compound  symmetry  case  experimental value  method  remark  result
CsRbCl8  Pc  +1.5% biaxial strain in the (100) plane  -  PBE  -  strain-induced change in total energy -0.119 meV/atom; mean in-plane stress σ_∥ (positive = tensile) 0.091 GPa
Cd2CrGe2  #44  -  -  PET-OMat-S (machine-learned potential)  without LO-TO splitting  highest phonon wavenumber at q = 0 (without LO–TO splitting) 197 cm^-1
PbZnSnSe4  #82  -  -  PET-MAD-S 1.6+D3(BJ) (machine-learned potential)  -  wavenumber of the lowest-lying optical phonon at the Brillouin zone centre (negative if imaginary) 36.59 cm^-1
MoTaSi2  #166  -  -  PBEsol  -  average volume per atom 16.0 Å3/atom
LaCu2  #191  -  -  PBEsol  -  average DOS within approximately ±0.2 eV of the Fermi level 0.616 states/eV per atom; ⟨v_F⟩ 5.380 10⁵ m/s
PbSiP2  #160  -  -  PET-MAD-S 1.6+D3(BJ) (machine-learned potential)  -  formation enthalpy 0.01 eV per atom
Mn3Sb  #221  -  -  PBE  -  magnetic moment per atom 1.51 Bohr magnetons per atom
beta-Sn3N4  -  -  Sn3N4 (γ, spinel, Fd-3m): shear modulus 64 GPa (nanoindentation)  PBE  -  polycrystalline shear modulus in the Voigt-Reuss-Hill approximation 34.38 GPa; E_Hill 93.26 GPa; elastic tensor component C11 143.1 GPa; elastic tensor component C12 98.05 GPa; elastic tensor component C13 64.87 GPa; elastic tensor component C33 241.1 GPa
W3Mo  #2  -  -  PBEsol  -  average volume per atom 15.6 Å3/atom
thortveitite-type Sc2Si2O7  -  -  volume 11.47 Å³/atom (diffraction)  SevenNet-l3i5 (machine-learned potential)  -  average volume per atom 11.8 Å3/atom
Cu2GeO2  C2/c  -  -  PBEsol  doubtful  m_h* (harmonic average over directions) 1.368 mₑ
Mg2Cd3SeTe4  #8  +1.5% [010] uniaxial strain  -  PBE  -  m_h* (harmonic average over directions) 0.541 mₑ; strain-induced change in total energy 0.849 meV/atom; uniaxial stress (tension positive) 0.566 GPa